Calculated properties

Compound; Space group; Case; Theory; Remark; Result; experiment
Cr2VNb2N5; P1, #1; -; DFT-PBEsol; doubtful; net spin moment 0.37 Bohr magnetons per atom; -
Y2ScAlN4; Cmmm; -; DFT (r2SCAN); -; minimum optical phonon frequency ω_min at the Γ point (imaginary modes negative) -215.4 cm⁻¹; -
Ba2CoB2O6; R-3m, #166; (0001) in-plane biaxial strain of +3.6%; r²SCAN+SOC; -; "maximum local spin moment 2.685 μB; largest absolute orbital contribution to an atom's magnetic moment 0.430 μB"; -
KAgHgS2; C2/m, #12; (010) in-plane biaxial strain of -1.5%; DFT (r2SCAN); -; atomic volume 26.3 Å³ per atom; -
B2 magnesium oxide; -; -; DFT (r2SCAN); -; atomic volume 9.0 Å³ per atom; MgO (Fm-3m): volume 9.33 Å³/atom (diffraction)
C6N6O3; P21/c, #14; P = 6 GPa; HSEsol; -; calculated Eg 4.65 eV; -
A15 Ta3Au; -; uniaxially strained by -1.2% along [110]; EAM (force field); -; atomic volume 18.9 Å³ per atom; unstrained Ta3Au (Pm-3n): volume 17.78 Å³/atom (diffraction)
CuAu-ordered Ga2PAs; P-4m2; -; DFT (r2SCAN); -; atomic volume 21.4 Å³ per atom; -
PbLaBiZrO6; R3, #146; -; vdW-DF2; -; "E_onset (α = 10 μm⁻¹) 3.350 eV; power reflection coefficient at 589 nm 19.73 %; refractive index n (λ = 589 nm) 2.598; k (589 nm) 0.000; refractive index n (λ = 193 nm) 1.702; k (193 nm) 1.687"; -
CsFeSb; P4/nmm, #129; P = 8 GPa; DFT-PBEsol; -; net spin moment 0.00 Bohr magnetons per atom; -
Pb3ZnSe3Te; Pmm2, #25; -; WC; doubtful: the gap is so narrow that the bands may be inverted; mh* (harmonic average over directions) 0.490 m0; -
LiAgCuTaTe4; P222; -; DFT (LDA); -; calculated smallest valence-to-conduction band gap at the same k-point 1.278 eV; -
V2Pt2S6TeSe; Cm; -; mTASK; -; net spin moment 0.19 Bohr magnetons per atom; -
Mg5AgIn; P4/mmm, #123; -; HSEsol; -; atomic volume 21.7 Å³ per atom; -
W4CuAgGa2; Pm, #6; -; DFT (r2SCAN); -; atomic volume 15.5 Å³ per atom; -
InAsO4; P21/c; -; rSCAN; -; formation energy -1.56 eV/atom; InAsO4 (phase not stated): formation enthalpy -233.8 kcal/mol (298 K)
HfZrB2; P4/mmm; on the lattice of HfZrC2; DFT-PBEsol; -; minimum optical phonon frequency ω_min at the Γ point (imaginary modes negative) 142.2 cm⁻¹; -
ScHfLuTi5; Amm2, #38; -; MACE-MPA-0 (machine-learned potential); -; formation energy 0.09 eV/atom; -
HfZrTi2N4; R3m, #160; P = 6 GPa; DFT (r2SCAN); -; calculated Eg 0.00 eV; -
Nb5Mo3; P4/mmm; -; OFR2; -; atomic volume 16.7 Å³ per atom; -
BaMoF6; R-3, #148; applied [11-20]–[0001] shear of +1.12%; PET-OMat-S (machine-learned potential); -; "E_strain 0.043 meV atom⁻¹; shear stress component 0.371 GPa"; -
RuPt3Al4; P4/mmm, #123; -; MACE-MPA-0 (machine-learned potential); -; atomic volume 14.2 Å³ per atom; -
C5H6N2S5; P-1, #2; -; rVV10; -; calculated Eg 0.83 eV; -
CdCoF5; Immm; -; DFT (r2SCAN); -; formation energy -2.27 eV/atom; -
Mo3Co2Ni; P-6m2, #187; -; vdW-DF-C09; -; calculated Eg 0.00 eV; -
IrIn6O12; R-3, #148; uniaxially strained by +0.5% along [0001]; DFT (r2SCAN); -; "E_strain 0.135 meV atom⁻¹; longitudinal stress in uniaxial tension (+) or compression (−) 0.927 GPa"; -
Sr2PtCu; P63/mmc, #194; (0001) in-plane biaxial strain of -3%; DFT-PBEsol; -; atomic volume 29.7 Å³ per atom; -
N-niobium(V) oxide; -; (001) in-plane biaxial strain of -1.2%; DFT-PBEsol; -; atomic volume 13.8 Å³ per atom; unstrained Nb2O5 (C2/c): volume 11.91 Å³/atom (diffraction)
ScRuZn5; P4/mmm, #123; (001) in-plane biaxial strain of -1.2%; hybrid DFT (HSE06); -; "mean density of states in a window of roughly ±0.2 eV centred on EF 0.498 states/eV per atom; E_strain 1.287 meV atom⁻¹; mean in-plane stress (negative in compression) -0.896 GPa"; -
Ba2BiTaO6; R-3; -; DFT-PBEsol; -; median photon energy hν for optical transitions 6.328 eV; -
YGaO3; Pm-3m; -; BEEF-vdW; -; me* 0.53 m0; -
CuAg7; Fm-3m; +2% biaxial strain in the (100) plane; DFT (r2SCAN); -; "mass per unit volume 9.971 g/cm^3; average nearest-neighbor distance 2.820 Å; minimum distance from Ag to its nearest neighbors 2.820 Å; longest Ag bond length in the first coordination shell 2.923 Å; strain perpendicular to the (100) plane -1.607 %"; -